First-principles data

| Formula | Space group | Case | Method | Remark | Result | measured |
|---|---|---|---|---|---|---|
| AgBaO₂ | P4/mmm, No. 123 | - | phonons alone in r2SCAN, at 300 K | - | r2SCAN electron mean free path at room temperature, including any spin-orbit correction 10.7 nm; phonon-limited electrical resistivity at room temperature (r2SCAN, including any spin-orbit correction) 23.34 micro-ohm cm | - |
| Zr2As3Se | P4mm | (001) surface | DFT-r2SCAN | - | γ_surf 0.59 J/m^2 | - |
| V₃AgO₈ | P2₁/m, No. 11 | - | a fit to the RPA's screening (on r2SCAN's bands) | - | inverse screening length 1.33 Å⁻¹ | - |
| Rb₂Se₃ | Cmc2₁, No. 36 | - | DFT-HSE06 | - | computed Eg 1.57 eV | - |
| ScAuS₂ | P6₃/mmc, No. 194 | - | r2SCAN+rVV10 | - | ΔHf -1.37 eV atom⁻¹ | - |
| Fe2Ir | Cmcm | - | DFT-r2SCAN | - | K0 221 GPa | - |
| Ag2HgSI2 | Cmc21 | - | rev-vdW-DF2 | - | net spin moment 0.00 μB per atom | - |
| Ni₆TmGe₆ | Immm, No. 71 | - | DFT-r2SCAN | - | ρ 9.07 g/cm³; ΔE vs. competing phases 58 meV per atom; density of states at the Fermi level 0.28 per eV per atom | - |
| Y4Te3Se2S2 | C2/m | - | DFT-r2SCAN | - | high-frequency dielectric constant ε∞ (r2SCAN) 7.62 | - |
| Ga₂Au₂Te₃Se | C2, No. 5 | (110) surface plane | DFT-r2SCAN | - | γ_surf 0.17 J/m^2 | - |
| SnTl₃Ba₂ | P3m1, No. 156 | - | r2SCAN, for the best-conducting or the mean polarisation | above a zero of ε1 at 0.45 eV that is too damped to count | lowest plasmon energy ħω_p (highest-conductivity or averaged polarization) 9.36 eV | - |
| Al₄ZnNi | P4/mmm, No. 123 | - | DFT-r2SCAN | - | ΔHf -0.27 eV atom⁻¹ | - |
| Ba₃CO₃Cl₄ | Pnma, No. 62 | - | DFT-HSE06 | - | computed direct gap Eg^dir 6.51 eV | - |
| AlGa₂InO₆ | Pna2₁, No. 33 | - | an independent-particle absorption spectrum (r2SCAN, shifted to HSE06's gap) | - | computed absorption onset offset E_onset − Eg 0.11 eV; double refraction for 589 nm light 0.008; refractive index at a wavelength of 589 nm 1.88 | - |
| BeCaO₂ | P3₁21, No. 152 | - | DFT-r2SCAN | - | ΔHf -3.06 eV atom⁻¹ | - |
| VTaC | P3m1, No. 156 | - | r2SCAN+rVV10 | - | ΔHf -0.59 eV atom⁻¹ | - |
| CoFe₇ | Im-3m, No. 229 | - | DFT-r2SCAN | - | ⟨ε2^inter⟩ (λ = 800–2500 nm) 20.6; spectrally averaged (700–1350 nm) volume-normalised absorption of a small nanosphere in water 6.2 μm² per μm³; spectrally averaged (400–700 nm) volume-normalised absorption of a small nanosphere in water 14.5 μm² per μm³ | - |
| Li6MgAl2 | Pnnm | - | DFT-r2SCAN | - | spin polarization P of the electric current (P < 0 for minority spin) 0.00 %; ωp,min over all directions 4.16 eV; max. eigenvalue of the ωp tensor 5.79 eV; bulk resistivity times mean free path, ρ0λ 14.7 10⁻¹⁶ Ω m²; best-axis resistivity scaling figure of merit ρ0 × λ 11.5 10⁻¹⁶ Ω m²; ρ × λ (worst-case axis) 18.1 10⁻¹⁶ Ω m² | - |
| Mo₃Zr₃P₂N | P-62m, No. 189 | - | DFT-r2SCAN | - | clean-limit λL (r2SCAN, SOC-corrected where applicable) 105 nm; clean-limit coherence length (r2SCAN, with any SOC correction) 407 nm; electron–phonon coupling constant times mean square phonon energy (r2SCAN, including any spin–orbit correction) 253 meV²; α²F-weighted log-average phonon energy from r2SCAN, including any correction for SOC 20.6 meV | - |
| VCa₂N₃ | C2/c, No. 15 | - | DFT-r2SCAN | - | modulus of rigidity (G) 55 GPa; modulus of elasticity in tension 141 GPa | - |
| LiBeP | P4/nmm | - | Boltzmann equation in the hybrid HSE06 | - | relative weight of the Wigner coherence term in κ_lat at room temperature (BTE with the HSE06 hybrid functional) 2.91 %; HSE06 Boltzmann-transport lattice thermal conductivity anisotropy (highest/lowest direction) at room temperature 2.14; lattice contribution to the thermal conductivity at room temperature, minimized over direction (Boltzmann equation, HSE06 hybrid functional) 5.29 W/m·K; avg. phonon linewidth/frequency (300 K, BTE, HSE06) 2.04 %; average lattice thermal conductivity at room temperature (HSE06) 9.3 W/m·K | - |
| Fe₆ZrGe₄ | R-3m, No. 166 | (01-12) surface plane | DFT-r2SCAN | - | γ_surf 1.40 J/m^2 | - |
| RbNaMg3O4 | Cm | - | DFT-r2SCAN | - | ΔHf -2.33 eV atom⁻¹ | - |
| ZrO₂ | Pca2₁, No. 29 | - | Boltzmann equation in r2SCAN | - | fractional contribution of intermode tunnelling to κph at room temperature from the phonon Boltzmann equation in r2SCAN 6.00 %; lattice thermal conductivity anisotropy ratio κ_max/κ_min at room temperature (BTE, r2SCAN) 1.25; smallest principal value of the lattice thermal conductivity tensor at room temperature calculated with the r²SCAN functional 7.80 W/m·K; average relative linewidth ⟨Γ/ω⟩ at room temperature from the r2SCAN phonon Boltzmann equation 1.90 %; mean κ_lat at room temperature obtained by solving the phonon Boltzmann equation with r2SCAN force constants 8.57 W/m·K | ZrO2 (phase not stated): thermal conductivity 2 W/(m K) (ceramic, stabilised) |
| NiScB₄ | Pbam, No. 55 | - | DFT-r2SCAN | - | mean atomic volume 8.7 A^3/atom | volume 8.84 Å³/atom (diffraction) |
| Sc2TaC2 | P-3m1 | - | DFT-r2SCAN | - | K0 139 GPa | - |
| Rh₂Cr₂N | P4/mmm, No. 123 | - | DFT-r2SCAN | - | K0 207 GPa | - |
| pilsenite (Bi₄Te₃) | R-3m, No. 166 | - | r2SCAN+D4 | - | ΔHf -0.20 eV atom⁻¹ | - |
| MgCd3S4 | I-42m | - | DFT-r2SCAN | - | K0 60 GPa | - |
| InMg₂CuSe₄ | I-4, No. 82 | - | DFT-r2SCAN | - | net spin moment 0.00 μB per atom | - |
| Ag₂S₃ | Fdd2, No. 43 | - | DFT-HSE06 | relaxed again to a c axis 16% longer than its try's | ω_max(Γ) in HSE06 without LO-TO splitting 486 cm⁻¹; HSE06-calculated scattering efficiency S of the strongest Raman band in the 150–450 cm⁻¹ region 477.9 10⁻⁹ per cm and steradian; sum of HSE06 scattering efficiencies of all Raman peaks from 150 to 450 cm⁻¹ excluding longitudinal optical phonons 1048.3 10⁻⁹ per cm and steradian; Raman area ratio A_peak/A_total (strongest peak within 150–450 cm⁻¹ over full spectrum, HSE06) 24 %; position of the strongest Raman peak between 150 and 450 cm⁻¹ (HSE06) 255 cm⁻¹ | - |
| Sc₂MgO₄ | Fd-3m, No. 227 | - | DFT-HSE06 | - | computed Eg 5.73 eV | - |